DFT results

| crystal | space group | system | expt. | functional | result |
|---|---|---|---|---|---|
| NaSnN | P63mc | - | - | r2SCANh | total magnetic moment per atom 0.00 Bohr magnetons per atom |
| Pa3Ni2 | R-3 | - | - | r2SCAN | bulk modulus K 116 GPa |
| CdI2-type MnO<sub>2</sub> | - | - | MnO2 (P42/mnm): band gap 0.26 eV (powder) | HSE06 | calculated direct band gap 3.58 eV |
| Pb<sub>3</sub>Te<sub>2</sub>Se | Imm2, orthorhombic | - | - | r2SCAN+rVV10 | volumetric mass density 8.13 g cm⁻³; energy relative to competing phases 14 meV per atom; cohesion energy 3.37 eV atom⁻¹ |
| Be2VO4H | P-3m1 | - | - | r2SCAN+rVV10 | average volume per atom 7.5 Å³/atom |
| MnCrO4 | Cmcm | - | - | PBE+U | volumetric mass density 3.47 g cm⁻³ |
| TaVGeC | P6<sub>3</sub>mc, hexagonal | - | - | r2SCAN | total magnetic moment per atom 0.00 Bohr magnetons per atom |
| intermetallic Ba<sub>3</sub>Au | P6<sub>3</sub>/mmc, hexagonal | - | - | r2SCAN | volumetric mass density 4.59 g cm⁻³; cohesion energy 2.78 eV atom⁻¹ |
| LuScO3 | Ibca | - | - | HSE06 | total magnetic moment per atom 0.00 Bohr magnetons per atom |
| ilmenite NiTiO<sub>3</sub> | - | - | ordered moment 2.25 μB (ilmenite, for Ni), saturation moment per atom 0.446 μB (in a saturating field, 1.5 K, pulsed-field magnetisation) | PBE | maximum magnetic moment on an individual atom 1.50 μB; saturation magnetization 0.00 T; energy change from FM to the most stable non-FM ordering -12 meV per magnetic atom |
| rhenium aluminum germanide (ReAlGe) | P4/mmm, tetragonal | - | - | r2SCAN | total magnetic moment per atom 0.00 Bohr magnetons per atom |
| cesium copper vanadium sulfide (Cs<sub>2</sub>CuVS<sub>4</sub>) | Fddd, orthorhombic | compare: mixture | - | PBE | E<sub>g</sub> (PBE) 1.24 eV |
| CuFe(CN)<sub>2</sub> | R3m, rhombohedral | - | - | r2SCAN | maximum magnetic moment on an individual atom 2.82 μB; saturation magnetization 0.44 T; absolute spin polarisation at the Fermi level 100 %; energy change from FM to the most stable non-FM ordering 20 meV per magnetic atom |
| Li2AgO2 | Immm | - | - | r2SCAN | volumetric mass density 4.62 g cm⁻³; energy relative to competing phases 56 meV per atom; cohesion energy 3.63 eV atom⁻¹ |
| zirconium tantalum nitride (ZrTaN<sub>2</sub>) | P6<sub>3</sub>/mmc, hexagonal | - | - | PBE | total magnetic moment per atom 0.00 Bohr magnetons per atom |
| nickel manganese silicide (Ni<sub>2</sub>MnSi) | Pmmn, orthorhombic | - | - | r2SCAN | total magnetic moment per atom 1.07 Bohr magnetons per atom |
| vanadium chromium boride (VCr<sub>2</sub>B<sub>2</sub>) | Pmma, orthorhombic | - | - | r2SCAN | E<sub>form</sub> -0.45 eV atom⁻¹ |
| SrCaLa | P-3m1 | - | - | r2SCAN | total magnetic moment per atom 0.17 Bohr magnetons per atom |
| zirconium vanadium antimonide (Zr<sub>4</sub>VSb<sub>3</sub>) | Cmcm, orthorhombic | - | - | PBE | volumetric mass density 7.40 g cm⁻³; cohesion energy 5.27 eV atom⁻¹; N(E<sub>F</sub>) 0.81 per eV per atom |
| yttrium mercury fluoride (YHgF<sub>3</sub>) | Pm-3m, cubic | - | - | PBE | total magnetic moment per atom 0.00 Bohr magnetons per atom |
| Li2FeS2 | C2/m | - | - | r2SCAN | calculated direct band gap 0.95 eV |
| WBr2Cl4 | P-1 | - | - | HSEsol | calculated band gap 2.06 eV |
| Ti2VTe | P42/mmc | - | - | PBE | average volume per atom 16.5 Å³/atom |
| AlGe<sub>2</sub>O<sub>5</sub>(OH) | P-1, triclinic | - | - | r2SCAN | average volume per atom 11.3 Å³/atom |
| rubidium barium gadolinium hydride (RbBaGdH<sub>6</sub>) | P-62c, hexagonal | - | - | r2SCAN | maximum magnetic moment on an individual atom 6.90 μB; saturation magnetization 0.00 T; energy change from FM to the most stable non-FM ordering -5 meV per magnetic atom |
| NaTa<sub>3</sub>BS<sub>4</sub> | Pm, monoclinic | - | - | r2SCAN | total magnetic moment per atom 0.00 Bohr magnetons per atom |
| KNdSiS<sub>4</sub> | P2<sub>1</sub>, monoclinic | - | - | r2SCAN+rVV10 | E<sub>form</sub> -1.66 eV atom⁻¹ |
| hexagonal La(OH)3 | P63/m | - | - | r2SCAN+rVV10 | total magnetic moment per atom 0.00 Bohr magnetons per atom |
| In<sub>2</sub>TiOBr<sub>4</sub> | P4mm, tetragonal | - | - | r2SCAN | E<sub>form</sub> -1.39 eV atom⁻¹ |
| CoP<sub>2</sub>O<sub>7</sub> | P2<sub>1</sub>, monoclinic | - | - | r2SCAN+U | total magnetic moment per atom 0.00 Bohr magnetons per atom |
| ordered Ge<sub>0.5</sub>Si<sub>0.5</sub>H<sub>3</sub>Br | P-1, triclinic | - | - | r2SCAN+D4 | E<sub>form</sub> -0.19 eV atom⁻¹ |
| ε-Bi<sub>2</sub>O<sub>3</sub> | Pccn, orthorhombic | - | Bi2O3 (P21/c): cohesive energy 1735.6 kJ/mol (298 K, enthalpy of atomisation at 298.15 K); Bi2O3 (α (bismite), P21/c): density 9.371 g/cm³ (X-ray) | r2SCAN+rVV10 | volumetric mass density 8.94 g cm⁻³; energy relative to competing phases 14 meV per atom; cohesion energy 4.06 eV atom⁻¹ |